Simulation summary

crystal & space group & method & volume [Å^3/atom] & experiment \\
\hline
Cs2CO3 (caesium carbonate) & No. 14 & DFT-PBE & 22.8 & volume 21.21 Å³/atom (diffraction) \\
β-NaFeO2-type lithium gallium sulfide & - & SCAN & 19.9 & volume 19.90 Å³/atom (diffraction) \\
KH3Se2O6 (potassium trihydrogen selenite) & No. 60 & DFT-PBEsol & 13.2 & - \\
Na2O2 & P-62m & optB86b-vdW & 12.4 & volume 12.40 Å³/atom (diffraction) \\
cubic diamond (carbon) & - & DFT-PBE & 5.7 & volume 5.67 Å³/atom (diffraction) \\
cubic thallium manganese chloride & - & AM05 & 24.4 & - \\
Heusler InMnNi2 & - & PET-OMat (a learned potential that was trained on PBE), at its own relaxed structure and not DFT's & 13.8 & volume 13.96 Å³/atom (diffraction) \\
anatase TiO2 & I41/amd & rVV10 & 11.8 & volume 11.36 Å³/atom (diffraction) \\